Simulation summary

AM05 run on As1 Hg1 I3 Zn2 (Pm, No. 6) finished: calculated smallest valence-to-conduction band gap at the same k-point = 0.779 eV
M11-L run on Ag2 S2 Sr1 (I41/amd, No. 141), -1% uniaxial strain along [110] finished: calculated smallest valence-to-conduction band gap at the same k-point = 2.381 eV
HSE06 run on O8 Pd1 Sr1 V2 (P-3, No. 147) finished: calculated smallest valence-to-conduction band gap at the same k-point = 3.527 eV
r²SCAN run on S1 Se1 Zn2 (P-4m2, No. 115), at 4.5 GPa finished: calculated smallest valence-to-conduction band gap at the same k-point = 2.425 eV
r2SCAN+SOC run on zinc-blende BAs finished: calculated smallest valence-to-conduction band gap at the same k-point = 3.242 eV; vs expt.: smallest direct gap = 4.12 eV (298 K, ellipsometry)
LDA+U run on O4 Rh1 Sc1 Zn1 (Imma, No. 74), +0.75% biaxial strain in the (100) plane finished: calculated smallest valence-to-conduction band gap at the same k-point = 0.528 eV
LAK run on Hf2 O8 Si1 Sn1 (Cmm2, No. 35) finished: calculated smallest valence-to-conduction band gap at the same k-point = 3.721 eV
r²SCAN run on Ga1 In1 N2 (P-4m2, No. 115), -2% biaxial strain in the (100) plane finished: calculated smallest valence-to-conduction band gap at the same k-point = 0.655 eV; vs expt.: In0.5Ga0.5N (alloy, wurtzite, P63mc): band gap = 1.75 eV (film, 295 K, optical absorption)